DFT results

In experiments on AlN (P63mc) at ambient pressure, the volume is 10.43 Å³/atom (diffraction). When tetragonal AlN (P42/mnm, tetragonal) (at 12 GPa) is calculated with r²SCAN+rVV10, the atomic volume is 10 Å3/atom.
We ran GGA-PBEsol on monoclinic InGa2Al2N5 (Cm, monoclinic) and found that its atomic volume is 12 Å3/atom.
When GaAlB2Sb4 (Amm2) is calculated with GGA-PBEsol, the atomic volume is 23 Å3/atom.
We ran GGA-PBEsol on monoclinic Rb2CaThO4 (P2/m, monoclinic) (biaxial ε∥ = +1.2%, (010) plane) and found that its atomic volume is 18 Å3/atom.
We ran SevenNet-0 (machine-learned potential) on tetragonal Ta2Nb2GeSi (P4mm, tetragonal) (remark: doubtful: the cell is unstable against strain in DFT) and found that its bulk modulus is 203 GPa.
We ran HSE06 hybrid DFT on tetragonal FeSb2 (I4/mcm, tetragonal) and found that its density of states N(E) averaged over approximately EF ± 0.2 eV is 0.320 states/eV per atom, its DOS spin polarization near EF is 33.44 % and its largest single-site spin moment (m_max) is 3.219 μ_B.
We ran r2SCAN meta-GGA on orthorhombic RbMg3ZnPAs2 (Pmm2, orthorhombic) (using the CsMg3ZnPAs2 cell parameters) (remark: without LO-TO splitting) and found that its highest optical phonon frequency at Γ is 326 cm^-1.
When hexagonal HfAgSi (P-6m2, hexagonal) is calculated with r2SCAN meta-GGA, the ρ0λ along c is 13.06 10⁻¹⁶ Ω m².
We ran GGA-PBEsol on hcp Hf (P63/mmc) (-1% biaxial strain in the (10-10) plane) and found that its density of states N(E) averaged over approximately EF ± 0.2 eV is 0.804 states/eV per atom, its average Fermi velocity is 3.925 10⁵ m/s, its orientationally averaged unscreened plasma frequency is 4.280 eV, its ρ0λ averaged over transport directions is 13.62 10⁻¹⁶ Ω m², its strain energy Es is 3.287 meV per atom and its average in-plane stress (tensile positive) is -2.320 GPa.
When rhombohedral HfS2 (R-3m, rhombohedral) ([0001] axis strained uniaxially by +0.5%) is calculated with rev-vdW-DF2, the atomic volume is 23 Å3/atom.
We ran GGA-PBEsol on HgPbSn2Te4 (P2/m) and found that its atomic volume is 31 Å3/atom.
In experiments on SiO2 (amorphous), the band gap is 8.9 eV (approximate). We ran HSE06 hybrid DFT on orthorhombic SiO2 (Pbca, orthorhombic) and found that its calculated band gap is 8.0 eV.
When triclinic W2Mo2SeS7 (P1, triclinic) is calculated with HSE06+D3(BJ), the bulk modulus is 75 GPa.
When orthorhombic LaPtPdAu (Pmmm, orthorhombic) is calculated with vdW-DF3-opt1, the atomic volume is 19 Å3/atom.
We ran rVV10 on trigonal Sn3GeS2Se6 (P3m1, trigonal) ([1-100] axis strained uniaxially by +1.2%) and found that its calculated band gap is 0.0 eV.
We ran r2SCAN meta-GGA on tetragonal PdAuIn2 (P4/mmm, tetragonal) (at 10 GPa) and found that its a-axis lattice constant is 3.255 angstrom, its c is 6.545 angstrom, its theoretical density is 12.76 g/cm³ and its mean nearest-neighbour (NN) spacing is 2.803 angstrom.
We ran HISS on arsenopyrite-type FeAsTe (remark: without LO-TO splitting) and found that its highest optical phonon frequency at Γ is 356 cm^-1.
When rhombohedral Li4BaSb2 (R-3m, rhombohedral) is calculated with HSE06 hybrid DFT, the calculated min. direct gap is 1.674 eV.
We ran GGA-PBEsol on cubic Sr2CdH6 (Fm-3m, cubic) and found that its C44 is 32.53 GPa, its Poisson's ratio νH in the Hill approximation is 0.210, its polycrystalline longitudinal elastic wave velocity vl is 4.415 km/s, its polycrystalline transverse sound velocity is 2.675 km/s and its elastic Debye temperature θD is 380.0 K.
When tetragonal Ti4CuGa (I422, tetragonal) is calculated with PET-OMat-S (machine-learned potential), the atomic volume is 16 Å3/atom.
We ran HISS on orthorhombic CsPbBr3 (Pnma) (+1.6% uniaxial strain along [001], other dimensions held) and found that its calculated band gap is 4.0 eV.
When tetragonal Cu2ZnPbS4 (I-4, tetragonal) is calculated with GGA-PBEsol, the calculated band gap is 0.0 eV.
We ran optB88-vdW on orthorhombic Li3Zr3PdPt2Ga3 (Imm2, orthorhombic) (remark: doubtful) and found that its CBM effective mass is 1.60 m0.
When tetragonal Mg3BN3 (P4/mmm, tetragonal) is calculated with r2SCAN meta-GGA, the CBM effective mass is 0.30 m0.